Computed values

TPSS gives Al₂GaBN₄ (P3m1) an effective mass of electrons of 0.30 mₑ.
r²SCAN predicts that Hf3CP2 (Immm) has an average DOS within approximately ±0.2 eV of the Fermi level of 0.330 states/eV per atom.
SevenNet-0 (machine-learned potential) gives LaNiO3 (Imma) a volume of 11.7 A^3/atom. As measured, LaNiO3 (R-3c) has a volume of 11.25 Å³/atom (diffraction).
GGA-PBEsol gives Zn₂CdCu₃O₆ (P3m1) an average DOS within approximately ±0.4 eV of the Fermi level of 0.670 states/eV per atom and a spin polarization near the Fermi level of -7.27 %.
r²SCAN gives B2 GaCo (ε_biax = +3% in the (111) plane) a cell parameter a of 2.886 Å, a mass density of 8.897 g cm⁻³, a mean nearest-neighbour (NN) spacing of 2.423 Å, a shortest Ga–neighbor distance in the first coordination shell of 2.423 Å, a first-shell Ga bond distance (max.) of 2.525 Å and a (111) out-of-plane strain of -1.609 %. Experimentally, unstrained GaCo (CsCl (B2) type, Pm-3m) has a = 2.87 Å.
HSE predicts that Al₄CuRh₃ (P4/mmm) has a calculated energy band gap of 0.00 eV.
r²SCAN gives CaHfO3 (R-3c) a calculated energy band gap of 4.89 eV.
r²SCAN gives CuCd2GaSe4 (I-4) an effective mass of electrons of 0.07 mₑ.
r²SCAN gives HfPdNi2Ge2 (P4mm) an intrinsic resistivity at 300 K of 73.0 micro-ohm cm.
PET-OMat-S (machine-learned potential) gives SnNi₂Ta₂ (Cmmm) a volume of 15.7 A^3/atom.
LAK gives CuAuLa₂Ge₂ (P6̄m2) an enthalpy of formation of -0.82 eV per atom.
PET-OMAD-S+D3(BJ) (machine-learned potential) predicts that TiZrHf₂S₄Se₄ (P1) has an enthalpy of formation of -1.44 eV per atom.
MS-B86bl gives In3GaSb2As6 (P3m1) an average DOS within approximately ±0.4 eV of the Fermi level of 0.168 states/eV per atom.
GGA-PBEsol predicts that SrRuIrO6 (P312) has a K_0 of 99 GPa.
HSE predicts that ZnCu₂Br₄ (P4̄2m) has a calculated energy band gap of 2.77 eV.
HSE gives Zn₇S₄TeSe₂ (Cm) a mass density of 4.696 g cm⁻³, a mean nearest-neighbour (NN) spacing of 2.391 Å, a cell parameter a of 28.32 Å, a unit-cell parameter b of 3.967 Å, a c-axis length of 5.595 Å and an angle between the a and c axes of the conventional cell of 101.4 °.